{"formula": "hexagonal C₂SiTi", "sg": "P6₃mc, No. 186", "case": "+2% biaxial strain in the (0001) plane", "xc": "PBE", "unit cell dimension a [Å]": 3.302, "c [Å]": 10.23, "crystal density [g/cm^3]": 3.439, "average nearest-neighbour interatomic distance [Å]": 1.934, "d_min(C–first shell) [Å]": 1.882, "longest C–neighbour distance in the first coordination sphere [Å]": 2.121}
{"formula": "Heusler Fe₂MnSi", "xc": "PBEsol", "unit cell dimension a [Å]": 5.520, "crystal density [g/cm^3]": 7.688, "average nearest-neighbour interatomic distance [Å]": 2.390, "d_min(Mn–first shell) [Å]": 2.390, "longest Mn–neighbour distance in the first coordination sphere [Å]": 2.390, "experiment": "a = 5.663 Å (L2_1 full Heusler, 300 K, powder XRD)"}
{"formula": "orthorhombic O₆Pb₂SnZr", "sg": "Amm2, No. 38", "case": "-3% biaxial strain in the (100) plane", "xc": "r2SCAN", "unit cell dimension a [Å]": 8.367, "b-axis length [Å]": 5.680, "c [Å]": 5.760, "crystal density [g/cm^3]": 8.738, "average nearest-neighbour interatomic distance [Å]": 2.090, "d_min(O–first shell) [Å]": 1.979}
{"formula": "monoclinic Br₂FeNiP₂", "sg": "Pm, No. 6", "case": "-3.6% biaxial strain in the (001) plane", "xc": "PBEsol", "unit cell dimension a [Å]": 5.087, "b-axis length [Å]": 3.265, "c [Å]": 5.734, "crystal density [g/cm^3]": 5.865, "average nearest-neighbour interatomic distance [Å]": 2.249, "d_min(P–first shell) [Å]": 2.132}
{"formula": "monoclinic Co₂Rh", "sg": "C2/m, No. 12", "case": "-3% uniaxial strain along [010]", "xc": "PBEsol", "unit cell dimension a [Å]": 13.21, "b-axis length [Å]": 2.491, "c [Å]": 4.419, "crystal density [g/cm^3]": 10.68, "average nearest-neighbour interatomic distance [Å]": 2.466, "d_min(Rh–first shell) [Å]": 2.491}
{"formula": "monoclinic GeN₄Si₂", "sg": "Cc, No. 9", "case": "+0.5% uniaxial strain along [010]", "xc": "PBE", "unit cell dimension a [Å]": 6.560, "b-axis length [Å]": 9.440, "c [Å]": 5.717, "crystal density [g/cm^3]": 4.228, "average nearest-neighbour interatomic distance [Å]": 1.763, "d_min(Si–first shell) [Å]": 1.728}
{"formula": "orthorhombic MgPbS₃Zn", "sg": "Imm2, No. 44", "case": "at 4 GPa", "xc": "PBE", "unit cell dimension a [Å]": 3.721, "b-axis length [Å]": 5.568, "c [Å]": 11.38, "crystal density [g/cm^3]": 5.535, "average nearest-neighbour interatomic distance [Å]": 2.551, "d_min(Mg–first shell) [Å]": 2.518}
{"formula": "monoclinic HfO₆Si₂", "sg": "C2, No. 5", "case": "-0.8% biaxial strain in the (001) plane", "xc": "PBE", "unit cell dimension a [Å]": 9.822, "b-axis length [Å]": 4.971, "c [Å]": 5.898, "crystal density [g/cm^3]": 3.815, "average nearest-neighbour interatomic distance [Å]": 1.665, "d_min(Si–first shell) [Å]": 1.626}